DFT results

In the lab, Mn2As (P4/nmm) shows an ordered moment of 3.7 μB (tetragonal, powder, for Mn, Mn(I) site, neutron diffraction). Calculations on Mn$_2$As (P4/nmm, no. 129) with DFT (r2SCAN) (remark: the magnetic order is undecided) yield a largest atomic moment of 3.99 μB, a magnetisation of 0.00 T, a size of the spin polarisation at Fermi level of 0.0 % and a lead of parallel spins over the best other order of -121 meV per magnetic atom. With DFT-PBE, we obtain for Cr$_3$CsS$_3$ (P6$_3$/m, no. 176) a density of 4.16 g/cm³, an energy above competing phases of -125 meV/atom, a cohesive energy of 4.01 eV/atom and a states at Fermi level of 0.05 per eV per atom. Calculations on Ru$_2$BaO$_6$ (P6$_3$/mmc, no. 194) with DFT (r2SCAN) yield a formation energy of -1.54 eV/atom. Measurements on IrTaGe (cubic half-Heusler (LiAlSi-type), F-43m) find a band gap of 1.64 eV (ceramic, 300 K, UV-vis diffuse reflectance). With DFT (r2SCAN), we obtain for IrTaGe (P6$_3$mc, no. 186) (spin polarisation off) a theoretical band gap of 0.00 eV.